Calculations on NaLaHf2O6 (space group R3) with r2SCAN yield a volume of 13 Å3/atom.
Calculations on Co3NiMn4 (space group Im-3m) with HSE06 yield a magnetic moment per atom of 2.5 μB per atom.
With PBEsol, we obtain for PbTa2O6 (space group C2/m) an εs of 26. Measurements on PbTa2O6 (orthorhombic) find a static permittivity of 300 (ceramic, 298 K, small-signal, approximate).
With PET-OMat-S (machine-learned potential), we obtain for Sc3GaAlN5 (space group R3m) a lowest zone-center optical phonon frequency (negative if imaginary) of 67.54 cm⁻¹.
With HSE06, we obtain for WRuIrRh (space group Pmmm) (on the lattice of WRuIrCo) a density of electronic states g(E) within roughly 0.2 eV on either side of the Fermi level of 0.283 states/eV per atom and a mean magnitude of the group velocity on the Fermi surface of 7.927 10⁵ m/s.
Calculations on wurtzite InSb (space group P63mc) (applied [0001]–[1-100] shear of +3%) with HSE06 (remark: doubtful: the gap is so narrow that the bands may be crossed or inverted) yield a theoretical lowest direct bandgap of 0.146 eV. In the lab, unstrained InSb (F-43m) shows a band gap of 0.17 eV (298 K, direct).
Calculations on Zn4OTe3 (space group P-43m) with AM05 yield a theoretical band-gap energy of 0.0 eV.
With GFN1-xTB (tight binding), we obtain for Ga5P2As2Sb (space group R3m) (remark: without LO-TO splitting) a highest-frequency Γ mode without LO–TO splitting of 330 cm⁻¹.
Calculations on CoO (space group P42/mmc) (on the lattice of CrO) with SevenNet-0 (machine-learned potential) (remark: without LO-TO splitting) yield a highest-frequency Γ mode without LO–TO splitting of 358 cm⁻¹. Experiment gives CoO (Fm-3m) a highest zone-centre phonon of 336 cm⁻¹ (at room temperature, by infrared reflectivity, on a single crystal).
Calculations on HgIn2SeTe3 (space group P1) with r2SCAN yield a CBM effective mass of 0.11 m_0.
With r2SCAN, we obtain for Ta5ZrC3 (space group P3m1) an E_form of -0.7 eV/atom.
With PBEsol, we obtain for Ga5AlN6 (space group Cmmm) (remark: doubtful) a directionally averaged hole effective mass (harmonic mean) of 0.641 m_0.
Calculations on SnPbZn2SeTe3 (space group Pm) with BEEF-vdW yield a directionally averaged hole effective mass (harmonic mean) of 0.381 m_0.
Calculations on Ca3NF3 (space group P21/m) with r2SCAN+D3(BJ)-ATM yield an E_form of -3.1 eV/atom.
With r2SCAN, we obtain for Rb2MgCdF6 (space group Fm-3m) (remark: doubtful) a directionally averaged hole effective mass (harmonic mean) of 7.180 m_0.
Calculations on ZrInSi2 (space group P4/mmm) with PET-OMAD-S (machine-learned potential) yield an E_form of -0.2 eV/atom.